Comparing methods with experiment: lattice constant c

IrO2 (P42/mnm)
- calculated, LDA: 3.136 Å
- calculated, GGA-PBE: 3.189 Å
- calculated, GGA-PBEsol: 3.156 Å
- expt.: 3.155 Å (rutile)
- expt.: 3.14 Å (rutile)

Cs2CaH4 (I4/mmm)
- calculated, r²SCAN: 15.53 Å
- calculated, HSE: 15.55 Å
- expt.: 15.528 Å (diffraction)

YAB (YAl3(BO3)4) (R32)
- calculated, LDA: 7.115 Å
- calculated, HSE: 7.234 Å
- calculated, GGA-PBE: 7.315 Å
- expt.: 7.236 Å (diffraction)
- expt.: 7.256 Å
- expt.: 7.231 Å (huntite-type trigonal, single crystal, 296 K, hexagonal setting, single-crystal X-ray diffraction)

scheelite-type ZrSiO4
- calculated, r²SCAN: 10.53 Å
- calculated, GGA-PBEsol: 10.46 Å
- calculated, GGA-PBE: 10.62 Å
- expt.: 10.511 Å (scheelite)
- expt.: 10.48 Å (scheelite-type, high-pressure phase)
- expt.: 10.506 Å
- expt.: 10.51 Å (diffraction)

PbFCl-type SmOCl
- calculated, GGA-PBEsol: 6.708 Å
- expt.: 6.721 Å (PbFCl type)

KNdSe2 (R-3m)
- calculated, GGA-PBEsol: 22.51 Å
- expt.: 22.793 Å (single crystal, 300 K, single-crystal X-ray diffraction)

scheelite-type LiBiF4
- calculated, HSE: 11.25 Å
- expt.: 11.26 Å (scheelite)
- expt.: 11.319 Å (diffraction)

hexagonal MoP
- calculated, GGA-PBE: 3.194 Å
- calculated, GGA-PBEsol: 3.173 Å
- calculated, r²SCAN: 3.181 Å
- expt.: 3.2 Å (WC type)
- expt.: 3.207 Å (WC type, hexagonal)

Eu2IrGa3 (P63/mmc)
- calculated, PBE+U: 8.791 Å
- expt.: 8.691 Å (293 K, Guinier X-ray powder diffraction)

hexagonal Gd2O2S (P-3m1)
- calculated, GGA-PBE: 6.691 Å
- calculated, GGA-PBEsol: 6.596 Å
- expt.: 6.667 Å (hexagonal)
- expt.: 6.664 Å (diffraction)
- expt.: 6.665 Å (powder XRD)
- expt.: 6.666 Å (293 K, diffraction)

CsK2YbP2O8 (P-3m1)
- calculated, r²SCAN: 7.921 Å
- calculated, GGA-PBEsol: 7.582 Å
- expt.: 7.998 Å (293 K, diffraction)

CaH12O6Cl2 (P321)
- calculated, HSE: 4.027 Å
- calculated, r²SCAN: 3.902 Å
- calculated, GGA-PBEsol: 3.895 Å
- expt.: 3.955 Å (antarcticite)
- expt.: 3.92 Å (J1_3 type)
- expt.: 3.95 Å (antarcticite, single crystal)
- expt.: 3.954 Å (diffraction)

hexagonal NbSi2
- calculated, GGA-PBEsol: 6.57 Å
- calculated, GGA-PBE: 6.611 Å
- calculated, LDA: 6.534 Å
- expt.: 6.58 Å (C40)

Ca3Co2O6 (R-3c)
- calculated, PBE+U: 10.46 Å
- calculated, r²SCAN: 10.4 Å
- calculated, HSE: 10.34 Å
- expt.: 10.389 Å (powder)
- expt.: 10.383 Å (rhombohedral, 35 K, hexagonal setting, powder neutron diffraction)
- expt.: 10.381 Å (K4CdCl6 type)

EuGa2 (P6/mmm)
- calculated, GGA-PBEsol: 3.926 Å
- expt.: 4.52 Å (AlB2 type)

Fe5B2P (I4/mcm)
- calculated, GGA-PBEsol: 10.22 Å
- expt.: 10.332 Å (tetragonal Cr5B3-type, diffraction)
- expt.: 10.364 Å (tetragonal)
- expt.: 10.349 Å (tetragonal Cr5B3 type, 20 K, powder XRD)